LDA run on La3Co7Pd2 (R-3m, no. 166) finished: computed band gap = 0.00 eV
r²SCAN run on CuPtNi2Al2 (Amm2, no. 38), -1.6% uniaxial strain parallel to [001] finished: computed band gap = 0.00 eV
r2SCAN-L run on C54 TiGe2 (Fddd), +1% uniaxial strain along [100] finished: computed band gap = 0.00 eV; vs measured: unstrained TiGe2 (Fddd): band gap 0 eV (metallic, no gap)
HSEsol+SOC run on MgZn4S3Se2 (Imm2, no. 44) finished: computed band gap = 2.74 eV
r²SCAN run on Nb12WO33 (C2) finished: computed band gap = 2.50 eV
r²SCAN run on LaTeO (Cmce), +0.5% biaxial strain in the (001) plane finished: computed band gap = 0.00 eV
HSE03 run on Hf2RuPdBi2 (I-42d, no. 122) finished: computed band gap = 0.54 eV
EV93 run on C6H12N2PdS4 (P-1) finished: computed band gap = 2.34 eV
HSE06 run on Sc4PAsBi2 (P2/m, no. 10), (010) plane strained biaxially by -3%, remaining dimensions unchanged finished: computed band gap = 0.00 eV
HISS+SOC run on Nb3Au2 (I4/mmm, no. 139) finished: computed band gap = 0.00 eV
HSE06 run on ordered SnSe0.25S0.75 (Pm, no. 6), under biaxial strain of -2.4% in the (010) plane finished: computed band gap = 0.80 eV; vs measured: SnSe0.25S0.75 (alloy, orthorhombic, Pnma): smallest direct gap 1.2 eV (film, UV-Vis transmission)
r²SCAN run on PdPtCoTe6 (P312, no. 149) finished: computed band gap = 0.00 eV
HSE06+D3(BJ) run on C20H10N2 (P-1, no. 2), at a pressure of 4.5 GPa finished: computed band gap = 1.18 eV
v2-sregTM run on Y3Rh2CuIn3 (P-62m, no. 189) finished: computed band gap = 0.00 eV
PBEsol run on Ti2Pd3NiGe3 (Amm2, no. 38), (001) plane strained biaxially by -2.25%, remaining dimensions unchanged finished: computed band gap = 0.00 eV
PBEsol+DMFT run on TiAu2Al (P4/mmm) finished: computed band gap = 0.00 eV
HSE06 run on BeK2SiTeSe3 (P1, no. 1) finished: computed band gap = 3.32 eV
HSE06 run on CuH (P63mc) finished: computed band gap = 1.37 eV
vdW-DF run on Ba2Ca2AsBiS (I4mm, no. 107), using the Ba2Ca2SbBiS cell parameters finished: computed band gap = 0.95 eV
revPBE0 run on Cu2HgZrS2Te2 (C2), -2.25% uniaxial strain along [001] finished: computed band gap = 1.70 eV
HSE06 run on NaFeH3 (P63/mmc, no. 194), 90° spiral magnetic order finished: computed band gap = 3.04 eV
B3LYP run on ZnInAsTe (R3m) finished: computed band gap = 1.15 eV
evGW@r2SCAN run on Pb3ZrTi2O9 (Cmmm, no. 65), at a pressure of 6 GPa finished: computed band gap = 2.99 eV
revPBE0 run on In4Al3P3As4 (R3m, no. 160), at a pressure of 4.5 GPa finished: computed band gap = 2.45 eV
PBEsol+SOC run on infinite-layer LaNiO2, [001] axis strained by +2.4%, remaining dimensions unchanged finished: computed band gap = 0.00 eV
HSE12s run on Ag2TeCl6 (R-3, no. 148), R-3 atomic arrangement with 33% mixed pairs (remark: doubtful: a label or description may not fit the structure that was computed) finished: computed band gap = 2.83 eV
r²SCAN run on CoRhH6 (R-3) finished: computed band gap = 0.48 eV
LDA run on Ag3Al5 (Cm, no. 8), under biaxial strain of -1% in the (001) plane finished: computed band gap = 0.00 eV
HSE06 run on Sn6SSeTe4 (Cm, no. 8), using the Zn6SSeTe4 cell parameters finished: computed band gap = 0.00 eV
r2SCAN+rVV10 run on CoSCl (C2/m, no. 12), using the VSCl cell parameters finished: computed band gap = 1.25 eV
r2SCAN+SOC run on HfRuGe (Ima2, no. 46) finished: computed band gap = 0.00 eV
r2SCAN0 run on GaNCl (C2/m, no. 12) finished: computed band gap = 4.76 eV